Sr18La2MgRu9O40 (C2/m) was studied in HSE06 hybrid DFT, where its calculated band gap equals 0.00 eV.
CsPuVCl6 (P312, #149) was studied in HSE06 hybrid DFT, where its calculated band gap equals 2.83 eV.
Fr3PoF8 (I-42m, #121) was studied in r2SCAN meta-GGA, where its calculated band gap equals 0.00 eV.
C8H18S2Te (C2/c, #15) was studied in HSE06 hybrid DFT, where its calculated band gap equals 3.67 eV.
HfTi2Ga4 (I4/mmm, #139) was studied in r2SCAN meta-GGA, where its calculated band gap equals 0.00 eV.
Bi7ScTi6O24 (P1, #1) was studied in HSE06 hybrid DFT, where its calculated band gap equals 3.58 eV.
Within r2SCAN meta-GGA, Zr6Cr7 (C2/m, #12) is found to have a calculated band gap of 0.00 eV.
C8H5CuN2O2 (P21/c, #14) was studied in r2SCAN+rVV10, where its calculated band gap equals 0.75 eV.
Sc3TaNb2C6 (C2/m, #12) was studied in r2SCAN meta-GGA, where its calculated band gap equals 0.00 eV.
BaSrGeO4 (P21/m, #11) was studied in HSE06 hybrid DFT, where its calculated band gap equals 5.49 eV.
Within r2SCAN+U, K3NaPu2O6 (C2/c, #15) is found to have a calculated band gap of 1.45 eV.
BaZnSbH (P3m1, #156) was studied in r2SCAN meta-GGA, where its calculated band gap equals 1.35 eV.
Within HSE06 hybrid DFT, C15H9BrMnN3O3 (P-1, #2) is found to have a calculated band gap of 2.97 eV.
Within r2SCAN meta-GGA, CaLa2Mg3 (P4/mmm, #123) is found to have a calculated band gap of 0.00 eV.
ThRhGeH (P4/nmm) was studied in HSE06 hybrid DFT, where its calculated band gap equals 0.00 eV.
Cs2Na2USe4 (C2/m) was studied in HSE06 hybrid DFT, where its calculated band gap equals 2.62 eV.
LiScHfO4 (Imma, #74) was studied in r2SCAN meta-GGA, where its calculated band gap equals 4.30 eV.
CdZnGeSe4 (I-4) was studied in HSE06 hybrid DFT, where its calculated band gap equals 1.86 eV.
ZrGeTe (P4/nmm, #129) was studied in HSE06 hybrid DFT, where its calculated band gap equals 0.00 eV. Experimentally, it has a band gap of 0 eV (tetragonal ZrSiS-type (PbFCl-type), metallic, no gap).
RbPbMnBr5 (C2/c, #15) was studied in HSE06 hybrid DFT, where its calculated band gap equals 4.00 eV.
Na2Mo2O7 (Cmce, #64) was studied in HSE06 hybrid DFT, where its calculated band gap equals 4.58 eV.
Cu3SbTe4 (Pmn21, #31) was studied in HSE06 hybrid DFT, where its calculated band gap equals 0.00 eV.
Co3O3(PO4) (R3m, #160) was studied in HSE06 hybrid DFT, where its calculated band gap equals 2.92 eV.
Within r2SCAN meta-GGA, RhPdZnIn (F-43m) is found to have a calculated band gap of 0.00 eV.